[PBEsol] rock-salt sodium bromide (space group Fm-3m, #225): V/N = 26.0 Å3/atom [observed: volume 26.65 Å³/atom (305 K, diffraction)]
[r2SCANh] CaSrTi2O6 (space group Pmm2, #25), -0.5% equibiaxial strain in (001): calculated E_gap = 3.35 eV
[MACE-MPA-0 (machine-learned potential)] Pt3P2Se2 (space group I213): lowest zone-center optical phonon frequency (negative if imaginary) = 46.02 1/cm
[PBE] ZnMn2Se4 (space group Fd-3m), +1.2% biaxial strain in the (001) plane: V/N = 21.9 Å3/atom
[PBEsol] Hf2NbO6 (space group P-3m1): V/N = 10.5 Å3/atom
[SevenNet-0 (machine-learned potential)] Sr2CuCoO6 (space group P4/mmm, #123), uniaxial strain ∥ [100]: +1%: V/N = 11.7 Å3/atom
[GLLB-SC] Na3As-type trirubidium antimonide: calculated E_gap = 1.89 eV [observed: Rb3Sb (cubic): band gap 1.0 eV (p-type photocathode)]
[r²SCAN] BiSbS3, free-standing 2D crystal, in-plane uniaxial ε = -0.75%, ⊥ shortest lattice translation (remark: doubtful): CBM depth below vacuum = 5.11 eV
[MACE-MPA-0 (machine-learned potential)] Ga3AlAs3Sb (space group Cm): E_f = -0.32 eV per atom
[PET-OMat-S (machine-learned potential)] Al3V2As3 (space group R32): V/N = 15.9 Å3/atom
[PBE] Zr2VCN2 (space group P3m1, #156): V/N = 11.2 Å3/atom
[PBEsol] MoGe2C3 (space group P6_3mc, #186), lattice fixed to that of MoSi2C3: average DOS within approximately ±0.4 eV of the Fermi level = 0.235 states/eV per atom
[PBEsol0] CaCdAsBr (space group P-6m2, #187): calculated E_gap = 1.10 eV
[PET-OMat-S (machine-learned potential)] ordered Sn0.2Si0.8C (space group I-4, #82): G_Hill = 154.9 GPa, E_VRH = 363.9 GPa, elastic tensor component C11 = 362.4 GPa, elastic tensor component C12 = 79.82 GPa, elastic tensor component C13 = 114.3 GPa, elastic tensor component C33 = 336.2 GPa
[RPBE+U] Ta2ZrTiO8 (space group Pmm2, #25): total magnetic moment per atom = 0.08 μB per atom
[PBEsol+D3(BJ)] In2Ga2SeTe3 (space group Fmm2, #42), 4.5 GPa: calculated E_gap = 0.00 eV